Calculated properties

Compound, Symmetry, Case, Theory, Calculated band gap E_g [eV], experiment
Cs3CuO, P63/mmc, -, PBEsol, 1.53, -
GeSi2C2Sn, P3m1, "(11-20) surface, 3.5 Å thick layer", r2SCAN, 1.12, -
MgZnBr4, P2/m, "2D form, 2-layer", HSE06+D3(BJ), 4.76, -
Hf2ZrS6, R-3, -, HSE06@PBE, 1.72, -
Mg2ZnO3, Immm, "(001) surface, 9.1 Å film", HSE06@PBE, 2.98, -
YScIn2N4, C2/m, "(010) surface, 8.3 Å thick layer", PBEsol, 0.00, -
WN, -, "(10-10) film, about 8 Å thick, with Ta for the outermost W", HSEsol, 0.00, -
BeZnSe2, I-42d, "(110) surface, 7.8 Å thick layer", HSE06@PBE, 3.59, -
Co2Sb, P4/nmm, "(100) surface, 5.6 Å film", PBEsol, 0.00, -
CsRb3Cl2Br2, I4/mmm, -, HSE06@PBE, 5.57, -
alpha-germanium(II) telluride, -, "(11-20) surface, 10.4 Å thick layer", PBE0@PBE, 1.36, "bulk GeTe (distorted rock salt, R3m): band gap 0.6 eV"
Al2PAs, P3m1, -, GW (G0W0@PBE), 2.40, -